Simulation summary

ReMoWO9 (P3m1)
functional: r²SCAN
mean atomic volume: 13.6 Å³/atom

Pb6S5Se (C2/m), -1.5% biaxial strain in the (001) plane
functional: r²SCAN
mean atomic volume: 26.7 Å³/atom

rhombohedral BaTiO3 (R3m)
functional: PBE
mean atomic volume: 13.5 Å³/atom
expt.: volume 12.84 Å³/atom (diffraction)

HfZrO₄ (No. 7), at p = 12 GPa
functional: PET-OMAD-S (machine-learned potential)
mean atomic volume: 10.6 Å³/atom

W₂O₅ (No. 65), biaxial ε_∥ = +1%, (001) plane
functional: optB88-vdW
mean atomic volume: 13.2 Å³/atom

Nb₆WC₂N₅ (No. 156), biaxial ε_∥ = +1%, (0001) plane
functional: PBEsol
mean atomic volume: 10.9 Å³/atom

FeCoNi₂ (No. 216)
functional: PBE
mean atomic volume: 11.3 Å³/atom

Ga5AlAs6 (Cm), +0.5% biaxial strain in the (001) plane
functional: GFN1-xTB (tight binding)
mean atomic volume: 23.8 Å³/atom

Mo3P (I-42m)
functional: PET-OMat-S (machine-learned potential)
mean atomic volume: 14.6 Å³/atom
expt.: volume 14.46 Å³/atom (173 K, diffraction)

Ga₅P₂As₃ (No. 8), +1.5% uniaxial strain parallel to [100]
functional: GFN1-xTB (tight binding)
mean atomic volume: 23.5 Å³/atom

Cu₂NbN₂Br (No. 187)
functional: LDA
mean atomic volume: 12.5 Å³/atom

InGa2Sb3 (P3m1)
functional: PBE
mean atomic volume: 32.2 Å³/atom